Computed values

When Ga2 S1 Te1 (P-3m1) ([1-100], [0001] shear strain component = +4.5%) is calculated with PET-OMat-S+D3(BJ) (machine-learned potential) (remark: without LO-TO splitting), the highest phonon wavenumber at q = 0 (without LO–TO splitting) is 302 cm^-1.

We ran PET-OMAD-S (machine-learned potential) on Au1 Zn5 (P-62m) (external pressure of 5 GPa) (remark: without LO-TO splitting) and found that its highest phonon wavenumber at q = 0 (without LO–TO splitting) is 221 cm^-1.

When Be1 Se4 Zn3 (I-42m) is calculated with r2SCAN (remark: without LO-TO splitting), the highest phonon wavenumber at q = 0 (without LO–TO splitting) is 467 cm^-1.

When γ′-trinickel aluminide (Pm-3m) (+2% strain along [001], no Poisson relaxation) is calculated with vdW-DF2 (remark: without LO-TO splitting), the highest phonon wavenumber at q = 0 (without LO–TO splitting) is 275 cm^-1.

When Si1 Ti1 V1 (P4/nmm) (-2% [100] uniaxial strain) is calculated with PBEsol (remark: without LO-TO splitting), the highest phonon wavenumber at q = 0 (without LO–TO splitting) is 414 cm^-1.

We ran PET-OMat-S (machine-learned potential) on Ag2CdGeSe3Te (Cm) (+0.8% biaxial strain in the (010) plane) (remark: without LO-TO splitting) and found that its highest phonon wavenumber at q = 0 (without LO–TO splitting) is 239 cm^-1.

We ran PET-OMAD-S+D3(BJ) (machine-learned potential) on AuPS2 (Cm) (remark: without LO-TO splitting) and found that its highest phonon wavenumber at q = 0 (without LO–TO splitting) is 625 cm^-1.

When LaFe2P2 (I4/mmm) (at 6 GPa) is calculated with CHGNet 0.3.0 (machine-learned potential) (remark: without LO-TO splitting), the highest phonon wavenumber at q = 0 (without LO–TO splitting) is 380 cm^-1.

We ran PBEsol on As5 In6 N1 (P31m) (-0.5% biaxial strain parallel to (10-10)) (remark: without LO-TO splitting) and found that its highest phonon wavenumber at q = 0 (without LO–TO splitting) is 484 cm^-1.

We ran PET-OMat-S (machine-learned potential) on Au1 Pt2 (I4/mmm) (remark: without LO-TO splitting) and found that its highest phonon wavenumber at q = 0 (without LO–TO splitting) is 154 cm^-1.

We ran PBEsol on Sc3RuCu2 (P4/mmm) (remark: without LO-TO splitting) and found that its highest phonon wavenumber at q = 0 (without LO–TO splitting) is 292 cm^-1.

When fct CoPt (+2.4% strain along [110], no Poisson relaxation) is calculated with MEAM (force field) (remark: without LO-TO splitting), the highest phonon wavenumber at q = 0 (without LO–TO splitting) is 212 cm^-1.

We ran BLYP on Cl2 Co1 O2 Sr2 (I4/mmm) (remark: without LO-TO splitting) and found that its highest phonon wavenumber at q = 0 (without LO–TO splitting) is 451 cm^-1.

We ran PBEsol on Ga2Al2As3Sb (Cmm2) (+1% uniaxial strain along [010]) (remark: without LO-TO splitting) and found that its highest phonon wavenumber at q = 0 (without LO–TO splitting) is 353 cm^-1.

When Ba3 Nb2 O9 Sr1 (P-3m1) (-2.4% biaxial strain parallel to (0001)) is calculated with PBEsol (remark: without LO-TO splitting), the highest phonon wavenumber at q = 0 (without LO–TO splitting) is 831 cm^-1.

When In1 Pd1 Ti1 Zr1 (P4mm) is calculated with PBEsol (remark: without LO-TO splitting), the highest phonon wavenumber at q = 0 (without LO–TO splitting) is 222 cm^-1.

We ran GAM on Cd1 Hf1 N2 (R-3m) (fixed MgHfN2 cell) (remark: without LO-TO splitting) and found that its highest phonon wavenumber at q = 0 (without LO–TO splitting) is 666 cm^-1.

We ran PET-OMat-S (machine-learned potential) on Cd2 Hg1 Mg1 S4 (I-42m) (remark: without LO-TO splitting) and found that its highest phonon wavenumber at q = 0 (without LO–TO splitting) is 328 cm^-1.

We ran r²SCAN+D3(BJ) on thiophosphoryl fluoride (PSF3) (Pmn2_1) (external pressure of 1.5 GPa) (remark: without LO-TO splitting) and found that its highest phonon wavenumber at q = 0 (without LO–TO splitting) is 957 cm^-1.

When Fe1 Ga2 Te4 (P-42m) is calculated with MACE-MPA-0 (machine-learned potential) (remark: not the ground state; without LO-TO splitting), the highest phonon wavenumber at q = 0 (without LO–TO splitting) is 208 cm^-1.

We ran PBEsol on Pd4Se (P-421c) (-1% biaxial strain in the (001) plane) (remark: without LO-TO splitting) and found that its highest phonon wavenumber at q = 0 (without LO–TO splitting) is 235 cm^-1.

We ran PBEsol on N1 Sc2 Ti1 (Immm) (remark: without LO-TO splitting) and found that its highest phonon wavenumber at q = 0 (without LO–TO splitting) is 563 cm^-1.

We ran MACE-MPA-0 (machine-learned potential) on silver gallium selenide (AgGaSe2) (R-3m) (fixed AgInSe2 cell) (remark: without LO-TO splitting) and found that its highest phonon wavenumber at q = 0 (without LO–TO splitting) is 139 cm^-1. In the lab, unstrained AgGaSe2 (I-42d) shows a highest zone-centre phonon of 252 cm⁻¹ (by infrared spectroscopy).

We ran HSE06 on Al3 Ti2 W1 (R-3m) (remark: without LO-TO splitting) and found that its highest phonon wavenumber at q = 0 (without LO–TO splitting) is 559 cm^-1.

We ran PBEsol on Ce1 Sc1 Si1 (I4/mmm) (under biaxial strain of -3% in the (001) plane, other dimensions fixed) (remark: without LO-TO splitting) and found that its highest phonon wavenumber at q = 0 (without LO–TO splitting) is 300 cm^-1.

We ran LDA on β-copper(I) tetraiodomercurate(II) (I-42m) (+3% strain along [001], no Poisson relaxation) (remark: without LO-TO splitting) and found that its highest phonon wavenumber at q = 0 (without LO–TO splitting) is 159 cm^-1.

We ran r2SCAN on Cu8 Ni1 Pt1 (P4/m) (-0.8% biaxial strain parallel to (001)) (remark: without LO-TO splitting) and found that its highest phonon wavenumber at q = 0 (without LO–TO splitting) is 250 cm^-1.

We ran PBEsol on molybdenum mononitride (MoN) (P6_3/mmc) (-1.2% biaxial strain parallel to (11-20)) (remark: without LO-TO splitting) and found that its highest phonon wavenumber at q = 0 (without LO–TO splitting) is 639 cm^-1.

When Ga2Al5As4Sb3 (R3m) is calculated with PBEsol (remark: without LO-TO splitting), the highest phonon wavenumber at q = 0 (without LO–TO splitting) is 364 cm^-1.

When Br4 Ga1 Hg1 (P-1) (external pressure of 1.5 GPa) is calculated with rVV10 (remark: without LO-TO splitting), the highest phonon wavenumber at q = 0 (without LO–TO splitting) is 276 cm^-1.

When Ge1 Pb2 Sn2 (R-3m) is calculated with LDA (remark: without LO-TO splitting), the highest phonon wavenumber at q = 0 (without LO–TO splitting) is 203 cm^-1.

We ran r2SCAN on NiB (Cmcm) (-4.5% uniaxial strain along [010], other dimensions held) (remark: without LO-TO splitting) and found that its highest phonon wavenumber at q = 0 (without LO–TO splitting) is 842 cm^-1.